layered LiCoO2 (R-3m) was studied in rVV10 (remark: without LO-TO splitting), where its highest phonon wavenumber at q = 0 (without LO–TO splitting) equals 564 cm⁻¹. As measured, it has a highest zone-centre phonon of 595 cm⁻¹ (rhombohedral layered, Raman spectroscopy).
KZn4(BO3)3 (P2/c) (on the r2SCAN structure) was studied in HSE06 with spin-orbit coupling, where its calculated min. direct gap equals 4.78 eV.
Within revTPSS, cubic perovskite SrGeO3 is found to have a G (polycrystalline average) of 131 GPa, an E_iso of 316 GPa, a Poisson coefficient ν in the isotropic approximation of 0.208, a second-order elastic constant C11 of 324 GPa, a second-order elastic constant C12 of 109 GPa and a second-order elastic constant C13 of 109 GPa.
α-Na3AlF6 was studied in OFR2, where its calculated min. direct gap equals 7.16 eV.
trigonal Se (P3221) was studied in PBE0, where its calculated min. direct gap equals 3.36 eV. Measurements on it find a smallest direct gap of 1.95 eV (at an unstated temperature).
carlinite (Tl2S) was studied in DFT (r2SCAN), where its formation energy per atom equals -0.45 eV atom⁻¹. Experimentally, Tl2S (anti-CdI2 type) has a formation enthalpy of -97 kJ/mol.
Within hybrid DFT (HSE06), chalcopyrite CdSnAs2 (I-42d) (on the r2SCAN+rVV10 structure) is found to have a calculated E_gap of 0.27 eV. As measured, CdSnAs2 (I-42d) has a band gap of 0.26 eV (chalcopyrite, 298 K).
Within hybrid DFT (HSE06), alpha-KHF2 (I4/mcm) is found to have a maximum phonon frequency at Γ with the non-analytical term correction of 1711 cm⁻¹.
Within PBE0, ilmenite (FeTiO3) is found to have a second-order elastic constant C33 of 256 GPa, a second-order elastic constant C44 of 51.2 GPa and a second-order elastic constant C66 of 76.8 GPa.
pyrite-type MnS2 was studied in rVV10, where its second-order elastic constant C33 equals 321 GPa, its second-order elastic constant C44 equals 74.6 GPa and its second-order elastic constant C66 equals 74.6 GPa.
1T-VSe2 was studied in vdW-DF2, where its second-order elastic constant C33 equals 31.4 GPa, its second-order elastic constant C44 equals 7.5 GPa and its second-order elastic constant C66 equals 23.2 GPa.
Within HSE06+D3, B1 YbTe is found to have a bulk modulus of 44 GPa. In the lab, it shows a bulk modulus of 46 GPa (powder, high-pressure X-ray diffraction).
Within r²SCANh, B1 LuN is found to have a formation energy per atom of -2.07 eV atom⁻¹. Measurements on it find a formation enthalpy of -339 kJ/mol (rock salt).
chalcopyrite AgAlSe2 was studied in PBE0, where its calculated min. direct gap equals 2.95 eV. In experiments on AgAlSe2 (I-42d), the band gap is 2.55 eV (chalcopyrite).
Within r²SCAN+D3, m-LaNbO4 is found to have an ε(0) of 23.5. In experiments on it, the static permittivity is 19.3 (ceramic, microwave frequency).
aragonite-type SrCO3 was studied in hybrid DFT (HSE06), where its formation energy per atom equals -2.37 eV atom⁻¹. Experimentally, SrCO3 (Pnma) has a formation enthalpy of -291.4 kcal/mol (strontianite).